According to DFT-PBEsol, CdMnSeTe in Cm ((001) in-plane biaxial strain of -1%) has a net magnetic moment μ of 1.2 μB/atom. At the PBE+U level, double perovskite Ba₂CoReO₆ shows a net magnetic moment μ of 0.2 μB/atom. According to PBE+U, SrVF7 in P21/m has a net magnetic moment μ of 0.0 μB/atom. According to DFT-PBE, CoGa2Te4 in P-42m has a net magnetic moment μ of 0.0 μB/atom. At the LDA+U level, sodium ferrite (NaFeO₂) in C2/m ((100) in-plane biaxial strain of -1%) shows a net magnetic moment μ of 0.0 μB/atom. Measurements on unstrained NaFeO2 (R-3m) find a saturation moment per atom of 1.25 μB (in a saturating field, pulsed-field magnetization to 25 T). According to DFT-r2SCAN, iron palladium (FePd) in R3̄m has a net magnetic moment μ of 1.7 μB/atom. Measurements on Fe0.5Pd0.5 (alloy, Fm-3m) find a saturation moment per atom of 1.586 μB. At the DFT (LDA) level, Mn₃AlC in Pm3̄m shows a net magnetic moment μ of 0.7 μB/atom. Experiment gives it a net moment of 0.72 μB/atom (extrapolated to 0 K, from the saturation magnetisation, on an induction-melted alloy). At the DFT-PBEsol level, K₂CoI₄ in P2₁/m ((001) in-plane biaxial strain of -0.8%) shows a net magnetic moment μ of 0.4 μB/atom. According to PBE+U, NaPbMnF₆ in P321 has a net magnetic moment μ of 0.4 μB/atom. According to DFT-r2SCAN, TaVO4 in Cmmm (+1.6% biaxial strain in the (001) plane) has a net magnetic moment μ of 0.3 μB/atom. According to DFT-r2SCAN, HfTaTiO₆ in Imm2 has a net magnetic moment μ of 0.1 μB/atom. At the TPSS level, Mn₆InGaC₂ in P4/mmm ((001) in-plane biaxial strain of -1.5%) shows a net magnetic moment μ of 1.0 μB/atom. According to WC, LaRu3Sn2 in P6/mmm has a net magnetic moment μ of 0.1 μB/atom. At the DFT-PBE level, IrCo₃ in Cmc2₁ ((001)-plane biaxial strain: +1.6%, cell clamped out of plane) shows a net magnetic moment μ of 1.4 μB/atom. According to DFT-PBE, CrTaC₂ in R3̄m (AFM, alternating (112̄0) planes) has a net magnetic moment μ of 0.0 μB/atom. According to DFT-PBE, a sheet of CdNiCl4 has a net magnetic moment μ of 0.3 μB/atom.